formula & symmetry & system & functional & remark & volume [Å³ per atom] & experimental value \\
\hline
rhombohedral LaYAl₂O₆ & R32, #155 & -3% biaxial strain in the (10-10) plane & MACE-MPA-0 (machine-learned potential) & - & 10.4 & - \\
wurtzite InSb & P63mc & -1% biaxial strain in the (11-20) plane & PBE+D3(BJ) & - & 34.6 & unstrained InSb (F-43m): volume 33.85 Å³/atom (diffraction) \\
L12 CuNi₃ & - & - & PBEsol & - & 10.6 & - \\
rhombohedral ordered CdSe₀.₅Te₀.₅ & R3m, #160 & - & Stillinger-Weber (force field) & - & 30.7 & - \\
tetragonal tellurium diiodide (TeI₂) & P4₂/mnm, #136 & at 1 GPa & LDA & - & 40.9 & - \\
trigonal ordered Zn₀.₅Cd₀.₅Se & P3m1, #156 & +3.6% biaxial strain in the (0001) plane & Stillinger-Weber (force field) & - & 26.2 & - \\
orthorhombic Pd₃Cd₃Al₂ & Pmm2, #25 & - & PET-OMat-S (machine-learned potential) & - & 17.3 & - \\
Ge9Si & R3m & -0.5% biaxial strain in the (0001) plane & r2SCAN & - & 22.4 & - \\
orthorhombic Cu₂AuAg & Pmm2, #25 & +0.5% biaxial strain in the (001) plane & EAM (force field) & - & 14.8 & - \\
tetragonal Pt₅InAl & P4/mmm, #123 & - & PBE & - & 16.7 & - \\
hexagonal HfV₄C₃ & P6₃/mmc, #194 & +1% uniaxial strain along [0001] & GFN1-xTB (tight binding) & doubtful: it relaxed to a cell whose proportions differ from the given one's by over 8% & 10.8 & - \\
monoclinic PtNi₃GeSi₃ & Pm, #6 & +2.4% uniaxial strain along [010] & MACE-MPA-0 (machine-learned potential) & - & 13.4 & - \\
ZrGeO4 & I-4m2 & - & PBE & - & 12.8 & ZrGeO4 (I41/a): volume 10.41 Å³/atom (diffraction) \\
beta-silicon nitride & - & -0.5% uniaxial strain along [0001] & CHGNet 0.3.0+D3(BJ) (machine-learned potential) & - & 10.4 & unstrained Si3N4 (P63/m): volume 10.39 Å³/atom (150 K, diffraction) \\
BC8 carbon & - & - & revPBE & - & 5.7 & C (Fd-3m): volume 5.67 Å³/atom (283 K, diffraction) \\
monoclinic RuRhCo₂ & P2/m, #10 & - & MACE-MPA-0 (machine-learned potential) & - & 13.1 & - \\
tetragonal Ba₂FeSnO₆ & P4/mmm, #123 & -1.5% uniaxial strain along [001] & PBEsol & - & 13.0 & - \\
hexagonal bismuth tellurochloride (BiTeCl) & P6₃mc, #186 & +2% biaxial strain in the (0001) plane & r2SCAN+rVV10 & - & 33.6 & - \\
trigonal Cu₃In & P-3m1, #164 & at 4 GPa & WC & - & 13.8 & - \\
rhombohedral ordered In₀.₇₅Al₀.₂₅Sb & R3m, #160 & +1.5% biaxial strain in the (0001) plane & PBEsol & - & 34.0 & - \\
orthorhombic Al₃PAs₂ & Imm2, #44 & - & GFN1-xTB (tight binding) & - & 21.5 & - \\
VPt2Si3 & Pmc21 & +1% biaxial strain in the (001) plane & MACE-MPA-0 (machine-learned potential) & - & 14.6 & - \\
rhombohedral ordered Hf₀.₅Zr₀.₅O₂ & R-3m, #166 & - & PBEsol & - & 10.7 & - \\
tetragonal SrPbTi₂O₆ & I-42m, #121 & +1.5% biaxial strain in the (001) plane & PET-OMAD-S (machine-learned potential) & doubtful & 12.1 & - \\
tetragonal Mn₃Co₃Pt₂ & P-4m2, #115 & +1% uniaxial strain along [001] & PBE & - & 13.0 & - \\
tetragonal Li₂TaNbSe₆ & P4/m, #83 & at 6 GPa & PET-OMat-S (machine-learned potential) & - & 21.7 & - \\
cubic Mg₃Y₂As₄ & P-43m, #215 & - & MACE-MPA-0 (machine-learned potential) & - & 29.5 & - \\
cubic GeSiO₃ & Pm-3m, #221 & - & PBE & - & 9.4 & - \\
tetragonal CdSn₂CuO₄ & P4mm, #99 & at 3 GPa & rev-vdW-DF2 & - & 15.1 & - \\
Al8As7Sb & Pm & -1% biaxial strain in the (001) plane & PET-OMat-S (machine-learned potential) & - & 24.0 & - \\
anti-CdCl2-type cesium oxide & - & +1.2% biaxial strain in the (0001) plane & r2SCAN & - & 34.5 & unstrained Cs2O (R-3m): volume 33.10 Å³/atom (diffraction) \\
Sr4Pd4NiP5 & Cmcm & - & PBE & - & 20.1 & - \\